DFT results

PBE predicts that the point defect V_Ni[0] in ilmenite nickel titanium oxide (space group R-3) (40-atom host supercell) has a mean outward shift of the defect site's first shell of neighbours of 0.123 Å and a largest shift of a host atom of 0.173 Å.
r2SCAN+D3(BJ) predicts that a sheet of SnPtS2Se2 (space group P2/m) (2 layers) has an ionization potential of 6.12 eV.
rev-vdW-DF2 predicts that α-germanium(II) selenide (space group Pnma) has a lattice constant a of 11.02 Å, a lattice constant b of 3.888 Å, a lattice constant c of 4.404 Å, a density of 5.334 g/cm³, a mean distance to the nearest neighbour of 2.588 Å and a mean spacing of the layers of 5.511 Å. As measured, it has a = 4.44, b = 3.86, c = 10.81 Å (orthorhombic layered, on the paper's own axes) and a density of 5.6 g/cm³.
PBE gives a (010) slab of monoclinic hafnium titanate (space group P2_1/m) (3.6 Å thin film) (remark: doubtful: the cells may differ in a second way, such as a distortion that only some of them made, so their differences needn't come from the stated change) a surface energy of 0.43 J/m².
PBEsol predicts that a (100) slab of tetragonal CuIn2PS2 (space group I-4m2) (4.0 Å thin film) has a surface energy of 0.45 J/m².
PBE gives hexagonal InScO3 (space group P6_3/mmc) a volume of 13.2 Å³ per atom.
r²SCAN gives rhombohedral calcium subnitride (space group R-3m) a formation energy of -0.91 eV per atom.
revPBE gives monoclinic Hf4PtCd (space group C2/m) a density of states within about 0.2 eV of the Fermi level of 0.602 states/eV per atom.
PBE gives a sheet of HfSn2S6 (space group C2/m) (1 layer) an electron affinity of 5.84 eV.
HSE06 gives a (110) slab of zinc telluride (10.9 Å thin film) a calculated band gap of 2.47 eV. Experiment gives bulk ZnTe (zinc blende, F-43m) a band gap of 2.25 eV.
PBEsol predicts that the point defect Ta_Ti in Ti2AlC MAX phase (space group P6_3/mmc) (1/16 substitution) has a lattice constant a of 3.044 Å, a lattice constant c of 13.62 Å, a mean distance from the doped site to its 3 nearest neighbours of 2.124 Å and a change in volume per atom of 0.244 %.
SevenNet-0 (machine-learned potential) gives a neutral O interstitial in MgTiTa2O8 (space group P2) (24-atom cell, from the pure elements) a formation energy of 1.96 eV.
r²SCAN gives the (100) surface of Cs2PdI6 (space group I4/mmm) (17.7 Å film) an ionization potential of 6.17 eV.
PBE gives orthorhombic MgHf2O5 (space group Cmcm) a shear modulus (Hill average) of 65.44 GPa, a Young's modulus (Hill average) of 171.6 GPa, a Poisson's ratio (Hill average) of 0.311, a longitudinal speed of sound in a polycrystal of 5.788 km/s and a transverse speed of sound in a polycrystal of 3.030 km/s.
HSE06+D3(BJ) predicts that the point defect F_C in a sheet of carbon (1/32 substitution) (remark: doubtful) has a calculated widest gap near the Fermi level of 0.452 eV, a net spin moment of the cell of 0.000 μB and a largest spin moment on one atom of 0.000 μB.
PBE gives a (111) film of Li2Te (about 11 Å thick, with Na for the outermost Li) a mean distance to the nearest neighbour of 2.849 Å, a height between the outermost atoms of 10.02 Å and a distance from a replaced site to the nearest atom of the rest of the film of 2.936 Å.
r²SCAN predicts that a (100) slab of rammelsbergite (nickel diarsenide) (7.0 Å thin film) (remark: doubtful: it includes the strain energy of another functional's geometry) has a surface energy of 1.36 J/m².
PET-OMat-S (machine-learned potential) predicts that a (110) slab of Heusler NbNi2Al (6.3 Å thin film) has a surface energy of 1.90 J/m².
r²SCAN predicts that the (001) surface of YNbO4 (space group P2/c) (7.9 Å film) has an electron affinity of 3.47 eV.
WC gives the (100) surface of TiNbO4 (space group I-4m2) (3.9 Å film) a work function of 3.91 eV.
HSE06@PBE predicts that the (11-20) surface of wurtzite CdTe (space group P63mc) (4.6 Å film) has a calculated smallest direct gap of 2.972 eV. In experiments on CdTe (wurtzite, P63mc), the band gap is 1.53 eV (nanostructure, micro-photoluminescence).
LDA gives a (110) slab of c-boron nitride (5.1 Å thin film) a surface energy of 3.38 J/m².
PBE predicts that monoclinic Sn4Sb2BrCl (space group P2/m) has an energy of mixing from Sn2SbCl and Sn2SbBr in the R-3m structure of 2.205 meV/atom.
LDA (VWN) predicts that monoclinic Co2Ag2Si3Ge (space group Pm) (remark: doubtful: it includes the strain energy of another functional's geometry) has an energy of mixing from CoAgSi2 and CoAgGe2 in the Pmc21 structure of -2.842 meV/atom.